Calculated properties

Crystal  Space group  System  experimental value  Theory  Remark  Result
(101) YTi₂Rh₃ surface  P4/mmm, No. 123  film 8.8 angstroms in thickness  -  r2SCAN+SOC  doubtful: it includes the strain energy of another functional's geometry  surface energy 2.07 J m⁻²
(112̄0) RbLiHgF₆ surface  P312, No. 149  film 8.1 angstroms in thickness  -  HSE12s+SOC  -  theoretical minimum vertical band gap 0.524 eV
Y₂Pt₉Sb  P4/mmm, No. 123  Bi on the Sb site, site fraction 1/4  -  optPBE-vdW  -  average DOS within approximately ±0.4 eV of the Fermi level 0.510 states/eV per atom
wurtzite InP  P63mc  Ta substituting for In, 1 in 18  InP (P63mc): band gap = 1.42 eV (nanostructure, 300 K, photoluminescence)  hybrid DFT (HSE06)  -  theoretical largest energy gap near the Fermi level 0.697 eV; theoretical HOMO-LUMO gap 0.550 eV; net spin magnetization integrated over the cell 2 μ_B; largest atomic spin magnetic moment 1.023 μ_B
C15 NbCo₂  Fd3̄m, No. 227  Lu on the Nb site, site fraction 1/8  -  SevenNet-l3i5 (machine-learned potential)  -  ΔE_sub -0.29 eV
(001) MgSi₂O₅ surface  Cmcm, No. 63  film 4.8 angstroms in thickness  -  HSE12s  -  theoretical VBM–CBM gap 5.03 eV
DyAgPb  P6₃mc, No. 186  -  -  CHGNet 0.3.0 (machine-learned potential)  -  volume per atom 25.1 Å³/atom
AgIn₅  -  (010) surface slab, ≈13 Å thick, In → Ga substitution at the outermost In sites  -  hybrid DFT (HSE06)  -  theoretical VBM–CBM gap 0.00 eV
IrCu2  P-3m1  (0001) surface, 18.8 Å film  -  DFT (r2SCAN)  -  surface energy 1.93 J m⁻²
(100) ScHfTaO₆ surface  P4₂nm, No. 102  film 4.8 angstroms in thickness  -  DFT (PBEsol)  -  CBM depth below vacuum 3.71 eV
HfNiAl₅  P4/mmm, No. 123  Ti on the Hf site, site fraction 1/4  -  hybrid DFT (HSE06)  -  average DOS within approximately ±0.4 eV of the Fermi level 0.314 states/eV per atom
NbW2Mo8  C2/m  (100) surface, 11.2 Å film  -  DFT (r2SCAN)  -  theoretical VBM–CBM gap 0.00 eV
(112̄0) IrRhZn₄Si₂ surface  P6̄m2, No. 187  film 6.0 angstroms in thickness  -  DFT (LDA)  -  theoretical VBM–CBM gap 0.00 eV
(101̄1) Co₂Cu₂Al surface  R3̄m, No. 166  film 4.4 angstroms in thickness  -  DFT (r2SCAN)  doubtful  surface energy 1.52 J m⁻²
AlB7N4P4  Cm  -  -  HSE06+D3(BJ)  -  theoretical VBM–CBM gap 0.00 eV
(001) Au₆Cu₅In surface  P2/m, No. 10  film 13.3 angstroms in thickness  -  DFT (r2SCAN)  -  average DOS within approximately ±0.2 eV of the Fermi level 0.265 states/eV per atom
argutite (GeO₂)  -  Ta on the Ge site, site fraction 1/16  undoped GeO2 (rutile, P42/mnm): band gap = 4.68 eV  vdW-DF3-opt1  -  theoretical largest energy gap near the Fermi level 1.299 eV; theoretical HOMO-LUMO gap 0.000 eV
GdScGe  I4/mmm, No. 139  -  -  MS0  -  average DOS within approximately ±0.2 eV of the Fermi level 0.452 states/eV per atom; spin polarization near E_F 56.47 %; largest atomic spin magnetic moment 7.119 μ_B
Zr2VCo3  P63/mmc  (10-10) surface, 8.7 Å film  -  hybrid DFT (HSE06)  -  theoretical VBM–CBM gap 0.00 eV
(112̄0) CaMgAu₂ surface  R3̄m, No. 166  film 9.3 angstroms in thickness  -  hybrid DFT (HSE06)  -  work function 3.66 eV
LiAlSi2O6  C222  neutral Al interstitial, 40-atom cell, from the pure elements  -  hybrid DFT (HSE06)  -  E_form 4.43 eV
(110) Fe₄Pt₃Ni surface  P4/mmm, No. 123  film 3.8 angstroms in thickness  -  HSEsol  doubtful: the cells may be in different spin or electronic states, so their differences needn't come from the stated change  work function 4.90 eV
InGa₃Al₃As₇  R3m, No. 160  neutral Al on the As site (site 3 of 7), 42-atom supercell  -  DFT (PBEsol)  doubtful: it relaxed to a cell whose proportions differ from the given one's by over 8%  net spin magnetization integrated over the cell 1 μ_B; largest atomic spin magnetic moment 0.127 μ_B
InN  F-43m  -  a = 4.98 Å (cubic, 300 K)  DFT (r2SCAN)  -  a-axis length 5.000 Å
(112̄0) In₄N₃As surface  P3m1, No. 156  film 5.5 angstroms in thickness  -  hybrid DFT (HSE06)  -  E_vac − E_VBM 5.31 eV
Ti₂PBi  P6₃/mmc, No. 194  C on the P site, site fraction 1/8  -  hybrid DFT (HSE06)  doubtful: it includes the strain energy of another functional's geometry  ΔE_sub 1.41 eV
Fe₄Pt₂Pd  I4mm, No. 107  -  -  DFT (r2SCAN)  -  theoretical VBM–CBM gap 0.00 eV
Mg₃TiRh₄  R3̄m, No. 166  -  -  DFT (PBEsol)  -  average DOS within approximately ±0.2 eV of the Fermi level 0.411 states/eV per atom
Pd₃InSn₂  Cmcm, No. 63  -  -  AM05  doubtful: it includes the strain energy of another functional's geometry  heat of formation -0.44 eV atom⁻¹
Nb₅Te₄  I4/m, No. 87  N on the Te site, site fraction 1/12  -  DFT (PBEsol)  -  average DOS within approximately ±0.4 eV of the Fermi level 0.630 states/eV per atom
La₆SbBi₂As₃  C2, No. 5  -  -  DFT (r2SCAN)  doubtful: it includes the strain energy of another functional's geometry  heat of formation -1.58 eV atom⁻¹
YAlC  Cmcm, No. 63  -  -  PET-OMAD-S (machine-learned potential)  -  volume per atom 15.9 Å³/atom